YNaSi₂O₆ (P4/mmm, tetragonal) | SevenNet-l3i5 (machine-learned potential) | bulk modulus: 215 GPa
Mg₂CaSb₂ (P3̄m1, trigonal), in the unit cell of CaMg₂Bi₂ | MACE-MPA-0+D3(BJ) (machine-learned potential) | bulk modulus: 35 GPa
Co₂TiZrAs₂ (P4̄m2, tetragonal) | DFT (PBEsol) | bulk modulus: 173 GPa
NbTaSb₂ (Imm2, orthorhombic) | SevenNet-l3i5+D3(BJ) (machine-learned potential) (remark: doubtful: it relaxed to a cell whose proportions differ from the given one's by over 8%) | bulk modulus: 139 GPa
NbTaY₂O₈ (C2, monoclinic) | MACE-MPA-0 (machine-learned potential) | bulk modulus: 141 GPa
TiAgS₂ (C2/m, monoclinic) | MACE-MPA-0 (machine-learned potential) | bulk modulus: 54 GPa
Al₅CuNi₃Ru (P4mm, tetragonal) | SevenNet-0 (machine-learned potential) | bulk modulus: 150 GPa
SiGe (P3m1, trigonal) | optB88-vdW | bulk modulus: 71 GPa
GaAlBi2 (P-4m2), on the lattice of GaAlSb2 | DFT (PBE) | bulk modulus: 59 GPa
Zn₄TeSe₃ (P4̄3m, cubic) | MACE-MPA-0 (machine-learned potential) | bulk modulus: 53 GPa
Mn (Fm3̄m, cubic) | PET-OMAD-S (machine-learned potential) | bulk modulus: 277 GPa [observed: Mn (I-43m): bulk modulus = 118 GPa (293 K)]
Hf2W2CN3 (P-6m2) | PET-OMat-S (machine-learned potential) | bulk modulus: 288 GPa
Li₃PS₂Se₂ (P4̄2₁m, tetragonal), Cmm2 ordering, 29% unlike pairs | PET-OMAD-S (machine-learned potential) | bulk modulus: 26 GPa
RuCoB2 (I-4m2) | PET-OMat-S (machine-learned potential) | bulk modulus: 268 GPa
CoIr₂PtSi₄ (Pm, monoclinic) | SevenNet-0 (machine-learned potential) | bulk modulus: 171 GPa
SnCdSeTe (P4/mmm, tetragonal) | PET-MAD-S 1.6 (machine-learned potential) | bulk modulus: 50 GPa
fluorite-type CuAl₂ | DFT (PBEsol) | bulk modulus: 102 GPa [observed: CuAl2 (I4/mcm): bulk modulus = 117 GPa (powder, equation of state fit)]
Al₂W₃Ti₃C₄ (P3m1, trigonal) | PET-OMat-S (machine-learned potential) | bulk modulus: 208 GPa
AlGaInSb₃ (P3m1, trigonal) | DFT (PBE) | bulk modulus: 43 GPa
La₄Se₃S (Pm3̄m, cubic), in the unit cell of Lu₄Se₃S | r2SCAN meta-GGA | bulk modulus: 211 GPa
Si-I | DFT-LDA | bulk modulus: 94 GPa [observed: bulk modulus = 102 GPa (diamond structure, single crystal)]
Heusler Ni2MnSn (Fm-3m) | DFT (PBEsol) | bulk modulus: 163 GPa
Pb₆SnSeTe₆ (R3m, rhombohedral) | PET-OMAD-S (machine-learned potential) | bulk modulus: 41 GPa
SnInAu (F4̄3m, cubic) | DFT (PBEsol) | bulk modulus: 75 GPa